{"compound": "GaMnPd2", "space_group": "Fm-3m", "method": "DFT-r2SCAN", "average volume per atom [Å3/atom]": 14.6}
{"compound": "CuMnO2", "space_group": "P-1", "system": "-2% uniaxial strain along [100]", "method": "DFT-HSE06", "cell length a [Å]": 2.822, "unit-cell parameter b [Å]": 3.182, "unit-cell edge length c [Å]": 5.916, "D_calc [g/cc]": 5.409, "nearest-neighbor distance averaged over all atoms [Å]": 1.860, "minimum first-shell coordination distance d_min of Mn [Å]": 1.906, "lab value": "CuMnO2 (triclinic distorted delafossite, C-1 setting, P-1): a = 5.575, b = 2.88, c = 5.893 Å (2 K, neutron powder diffraction, on the paper's own axes); unstrained CuMnO2 (crednerite, C2/m): density = 5380 kg/m³"}
{"compound": "Mo3S7SeV", "space_group": "Cm", "method": "optB88-vdW", "calculated band-gap energy [eV]": 0.00}
{"compound": "neptunium", "space_group": "Im-3m", "method": "CHGNet 0.3.0 (machine-learned potential)", "average volume per atom [Å3/atom]": 17.8, "lab value": "Np (Pnma): volume = 19.22 Å³/atom (diffraction)"}
{"compound": "Al2Au5Bi2Co", "space_group": "P3m1", "system": "on the lattice of CoAu5In2Bi2", "method": "DFT-PBEsol", "remark": "doubtful", "density of states within about 0.2 eV of the Fermi energy [states/eV per atom]": 0.486}
{"compound": "CoIrRu4", "space_group": "P3m1", "method": "DFT-PBEsol", "average volume per atom [Å3/atom]": 13.0}
{"compound": "AgAsI6Li2", "space_group": "R-3", "method": "DFT-HSE06", "calculated E_g (direct) [eV]": 2.854, "hole conductivity effective mass (directional harmonic mean) [m0]": 0.626}
{"compound": "V2FeNi5", "space_group": "Cmmm", "system": "on the lattice of V2FePt5", "method": "DFT-r2SCAN", "remark": "doubtful", "magnetic moment per atom [μB/atom]": 0.14}
{"compound": "CuNiRh6", "space_group": "C2/m", "method": "MACE-MPA-0 (machine-learned potential)", "E_f [eV per atom]": 0.03}
{"compound": "CaO4V2", "space_group": "Fd-3m", "method": "DFT-HSE06", "magnetic moment per atom [μB/atom]": 0.57}
{"compound": "silver(II) fluoride", "space_group": "Cmce", "system": "+0.5% biaxial strain in the (010) plane", "method": "HSE06+D3(BJ)", "average volume per atom [Å3/atom]": 14.6, "lab value": "unstrained AgF2 (Pbca): volume = 13.59 Å³/atom (diffraction)"}
{"compound": "ClCs2F5NaSb", "space_group": "I4mm", "method": "DD-r2SCANH", "calculated band-gap energy [eV]": 6.88}
{"compound": "Rh4Ru", "space_group": "R-3m", "system": "on the lattice of Rh4Ni", "method": "DFT-HSE06", "density of states within about 0.2 eV of the Fermi energy [states/eV per atom]": 0.862}
{"compound": "Rh3Ni2", "space_group": "R-3m", "method": "optB86b-vdW", "magnetic moment per atom [μB/atom]": 0.23}
{"compound": "CoPtY2", "space_group": "P4/mmm", "method": "DFT-r2SCAN", "average volume per atom [Å3/atom]": 20.4}
{"compound": "Ca2PRh3", "space_group": "R-3m", "method": "PET-OMat-S (machine-learned potential)", "remark": "without LO-TO splitting", "highest phonon wavenumber at q = 0 (without LO–TO splitting) [cm⁻¹]": 273}